First-principles data

Formula	Symmetry	Case	experiment	Theory	Remark	Result
TiRh5	Cmmm	-	-	r2SCAN+SOC	-	V/N 13.9 Å^3/atom
LaZr3N4	#221	-	-	DFT-PBEsol	without LO-TO splitting	highest optical phonon frequency at Γ 567 cm-1
B4AsP3	Cm	-	-	r2SCAN+D3(BJ)	doubtful: it includes the strain energy of another functional's geometry	formation energy from the elements -0.39 eV per atom
NiAsS	Pmn21	-	-	DFT-HSE06	-	DOS within ~0.2 eV of EF 0.477 states/eV per atom
Ti3Ir2CuGaAl2	#38	-	-	DFT-PBEsol	without LO-TO splitting	highest optical phonon frequency at Γ 359 cm-1
Lu2SnSe	R-3m	-	-	optB88-vdW	doubtful: the cell isn't fully relaxed	V/N 25.7 Å^3/atom
CsBaCl3	#127	cell parameters taken from CsSrCl3	-	DFT-PBEsol	without LO-TO splitting	highest optical phonon frequency at Γ 275 cm-1
MnCo2Sn3	#65	-	-	r2SCAN+rVV10	-	net spin moment 0.73 μ_B/atom
Tl2BiOF5	#107	cell parameters taken from Cs2BiOF5	-	DFT-HSE06	-	computed band gap 3.90 eV
cubic perovskite BZO	-	-1% axial strain in the [001] direction	unstrained BaZrO3 (cubic perovskite, Pm-3m): smallest direct gap 5.3 eV (Gamma-Gamma)	DFT-HSE06	-	computed minimum direct energy gap 4.885 eV
MgInAlO4	#74	-	-	DFT-PBEsol	-	V/N 11.2 Å^3/atom
NbVRu	#8	-	-	RPA@r2SCAN	doubtful: it includes the strain energy of another functional's geometry	ΔH_mix relative to V2Ru (I4/mmm) and Nb2Ru (I4/mmm) 47.76 meV per atom
Ra4As3PH4	R3m	-	-	DFT-PBEsol	-	hole effective mass mh* harmonically averaged over directions 0.251 m_e; polycrystalline shear modulus in the Voigt-Reuss-Hill approximation 15.71 GPa; E_VRH 40.17 GPa; elastic stiffness c11 57.95 GPa; elastic stiffness c12 21.34 GPa; elastic stiffness c13 21.11 GPa
NiPtCuAl	#47	-	-	DFT-HSE06	-	elastic Debye temperature θD 394.7 K
Ca3Al2O6 (tricalcium aluminate)	#139	-	-	rigid-ion Morse (force field)	-	elastic stiffness c44 64.21 GPa; isotropic Poisson ratio (VRH) 0.362
LiMoOsAl	#216	-	-	PET-OMat-S (machine-learned potential)	-	aggregate compressional wave velocity VP 5.638 km s⁻¹; transverse acoustic velocity vT in polycrystalline form 3.084 km s⁻¹; elastic Debye temperature θD 425.2 K
Cs2Li4Br3Cl3	I222	-	-	LAK	-	V/N 27.5 Å^3/atom
NbSiP	#129	strained +4.5% in shear between [001] and [110]	-	DFT-r2SCAN	-	computed band gap 0.00 eV
Sr2YBiO6	#12	-	-	DFT-PBEsol	-	formation energy from the elements -2.51 eV per atom
TaIrSi	F-43m	-0.75% biaxial strain in the (001) plane	-	PET-MAD-S 1.6 (machine-learned potential)	-	energy difference ΔE with respect to the unstrained lattice 1.876 meV per atom; average in-plane normal stress (+ tensile, − compressive) -2.224 GPa
PdNb2S4Se2	#12	+1% axial strain in the [010] direction	-	r2SCAN+D3(BJ)	-	maximum distance from Nb to its first-shell neighbors 2.627 Å; mean lateral strain ε_lat -0.187 %
K3VO4 (tripotassium vanadate)	#121	-	volume 17.82 Å³/atom (diffraction)	DFT-PBEsol	-	V/N 19.9 Å^3/atom
CaAu2AlS4	#121	-	-	DFT-HSE06	doubtful: it includes the strain energy of another functional's geometry	formation energy from the elements -0.86 eV per atom
La3In2	I4/mmm	-	-	DFT-r2SCAN	without LO-TO splitting	highest optical phonon frequency at Γ 109 cm-1
I4BrF3	#44	-	-	rVV10	-	bulk modulus K 13 GPa
WSi5C6	#21	-	-	DFT-r2SCAN	-	DOS within ~0.4 eV of EF 0.383 states/eV per atom
vacancy-ordered double perovskite cesium hexabromotitanate	-	cell parameters taken from Cs2ZrBr6	unstrained Cs2TiBr6 (Fm-3m): optical gap 1.9 eV (powder, diffuse reflectance)	MS-PBEl	-	computed band gap 2.09 eV
NaK2OCl	#127	-	-	DFT-PBEsol	-	elastic stiffness c33 59.71 GPa; elastic stiffness c44 12.70 GPa; isotropic Poisson ratio (VRH) 0.238; aggregate compressional wave velocity VP 4.617 km s⁻¹; transverse acoustic velocity vT in polycrystalline form 2.706 km s⁻¹; elastic Debye temperature θD 310.6 K
fluorite-type PtSn2	-	-	-	DFT-HSE06	-	formation energy from the elements -0.53 eV per atom
Hg3S2Se	Imm2	on the lattice of Cd3S2Se	-	PET-MAD-S 1.6 (machine-learned potential)	without LO-TO splitting	highest optical phonon frequency at Γ 279 cm-1
Cd2HgSe2Te	#156	-	-	DFT-r2SCAN	-	ρ 6.339 g cm⁻³; average nearest-neighbor distance 2.694 Å; lattice parameter along the a axis 4.448 Å; length of lattice vector c 10.87 Å; average distance from the Hg site to its 4 nearest neighbors 2.762 Å
PtAu2	#63	-	-	DFT-HSE06	-	computed band gap 0.00 eV